Simulation summary

When ordered Cd0.5Hg0.5S0.5Se0.5 (P3m1, No. 156) is calculated with HSE06, the theoretical E_g is 0.7 eV. We ran HSE06@PBE on M'-YTaO4 (P2/c) and found that its theoretical E_g is 5.9 eV. In experiments on it, the optical gap is 5.1 eV (at an unstated temperature, from absorption and luminescence, on a powder). We ran HSE06@PBE on the ordered SrSe0.5S0.5(110) surface (P4/mmm, No. 123) (9.3 Å thick layer) and found that its theoretical E_g is 3.5 eV. We ran r2SCAN on a 2D sheet of 1T-tin(IV) selenide (P-3m1, No. 164) (5-layer) and found that its theoretical E_g is 0.8 eV. As measured, bulk SnSe2 (P-3m1) has a band gap of 1.31 eV (indirect absorption edge at 5-300 K). When ilmenite-type magnesium metastannate is calculated with PBE, the theoretical E_g is 2.6 eV. Measurements on MgSnO3 (phase not stated) find an optical gap of 3.38 eV (film, direct allowed, spray-deposited from 1:1 Mg:Sn solution, annealed at 500 C, Tauc plot). We ran HSE06@PBE on a 2D sheet of claudetite I (arsenic(III) oxide) (1L) and found that its theoretical E_g is 5.5 eV. When bulk As2O3 (monoclinic, P21/c) is measured, the band gap is 4.0 eV. When Bi1 Na1 O1 S1 (I41md, No. 109) is calculated with PBE, the theoretical E_g is 0.5 eV. We ran PBE on the D022 VNi3(100) surface (7.1 Å thick layer) and found that its theoretical E_g is 0.0 eV. We ran r2SCAN on a slab cut parallel to the (001) plane of elemental silver (thickness ≈ 10 Å, Fe substituted for the outermost Ag) and found that its theoretical E_g is 0.0 eV. We ran HSE06@PBE on the (110) surface of zinc-blende SiGe (F-43m) (9.9 Å film, hydrogen-capped) and found that its theoretical E_g is 1.7 eV. Experiment gives Si0.5Ge0.5 (alloy, amorphous) an optical gap of 1.43 eV (film, hydrogenated a-Si,Ge:H, about 50 at.% Ge, magnetron sputtered, Tauc plot). When the As1 Ga1 In2 P2(010) surface (Imm2, No. 44) (18.4 Å thick layer) is calculated with LDA (remark: doubtful: the result may owe much to the strain of another method's geometry), the theoretical E_g is 0.6 eV. We ran vdW-DF-C09 on Ca2 O6 W1 Zn1 (P21/c, No. 14) and found that its theoretical E_g is 3.1 eV.